First-principles data

We ran r²SCAN on La3FeAl2O9 (Cmmm, no. 65) (+3% biaxial strain in the (001) plane) and found that its largest spin moment on one atom is 4.115 μB. We ran WC on GdInN2 (R-3m, no. 166) (+2% biaxial strain in the (0001) plane) and found that its largest spin moment on one atom is 6.900 μB. When a freestanding sheet of MnI2 (on the lattice of CrI2) is calculated with HSE06, the largest spin moment on one atom is 4.541 μB. We ran PBE on rhombohedral FeF3 (+3% biaxial strain in the (0001) plane) and found that its largest spin moment on one atom is 3.824 μB. As measured, unstrained FeF3 (rhombohedral, R-3c) has an ordered moment of 4.45 μB (for Fe, neutron diffraction). We ran r²SCAN on Sr2V6O13 (Cm, no. 8) and found that its largest spin moment on one atom is 1.690 μB. We ran PBE+U on CaMgFe4O8 (Pmn21, no. 31) and found that its largest spin moment on one atom is 4.260 μB. When K2Na6Ni5O10 (Cm, no. 8) is calculated with PBE+U, the largest spin moment on one atom is 1.730 μB. We ran PBE on La2TiCo16 (R3m, no. 160) and found that its largest spin moment on one atom is 1.500 μB. When MnPbO4 (Cmmm, no. 65) is calculated with HSE06, the largest spin moment on one atom is 3.107 μB. When Na2Tl3MnF9 (Pmc21, no. 26) is calculated with r²SCAN, the largest spin moment on one atom is 2.820 μB. We ran PBE0 on MgZnCo2F10 (C2, no. 5) and found that its largest spin moment on one atom is 3.131 μB. When ordered MnS0.5Se0.5 (P-6m2, no. 187) (+2% uniaxial strain along [1-100]) is calculated with PBEsol, the largest spin moment on one atom is 3.700 μB, the energy relative to the unstrained cell is 1.177 meV/atom and the uniaxial stress, positive in tension is 1.462 GPa. When Ba3SrRu2O9 (P-3m1, no. 164) is calculated with PBEsol (remark: doubtful), the largest spin moment on one atom is 0.225 μB. We ran HSE06 on a freestanding sheet of VSn2PtS8 (+1.6% biaxial strain in its plane) and found that its largest spin moment on one atom is 1.069 μB. When rutile-type CoF2 (-1.6% biaxial strain in the (001) plane) is calculated with PBEsol, the largest spin moment on one atom is 2.517 μB, the energy relative to the unstrained cell is 2.824 meV/atom and the mean in-plane stress, positive in tension is -2.529 GPa. Experiment gives unstrained CoF2 (rutile, P42/mnm) an ordered moment of 2.57 μB (powder, for Co, neutron diffraction). We ran revPBE on InFe3O6 (R3, no. 146) and found that its largest spin moment on one atom is 3.749 μB and its hole mass (harmonic mean over directions) is 1.763 m_e. We ran LDA on a freestanding sheet of CoBr2 and found that its largest spin moment on one atom is 0.823 μB. When NaMnH3 (Pm-3m, no. 221) (-0.75% biaxial strain in the (111) plane) is calculated with PBE (remark: not the ground state), the largest spin moment on one atom is 3.669 μB. We ran PBE on MgMnO2 (Cm, no. 8) (remark: not the ground state; doubtful) and found that its largest spin moment on one atom is 4.397 μB. We ran HSE06 on MnSi (P213, no. 198) (on the lattice of RhSi) and found that its largest spin moment on one atom is 3.214 μB. Experimentally, unstrained MnSi (B20, P213) has an ordered moment of 0.4 μB (for Mn, approximate, low-temperature helical phase). When BiFeO3 (P4mm) (-0.8% biaxial strain in the (001) plane) is calculated with LDA+U, the largest spin moment on one atom is 3.974 μB. Experimentally, BiFeO3 (R3c) has an ordered moment of 3.9 μB (for Fe, give or take 0.2, including the spin that spreads onto neighbouring oxygen, at 5 K, by inelastic neutron scattering, on a single crystal). We ran PBE on MnFeAs (P-62m, no. 189) and found that its largest spin moment on one atom is 3.057 μB. Measurements on MnFeAs (tetragonal, P4/nmm) find an ordered moment of 3.6 μB (for Mn, 290 K). When CoNi3Cu2Sn2 (Pm, no. 6) (+0.8% biaxial strain in the (010) plane) is calculated with PBEsol (remark: doubtful), the largest spin moment on one atom is 0.416 μB. When K2ZnMnF7 (Imma) is calculated with PBE+U, the largest spin moment on one atom is 3.830 μB.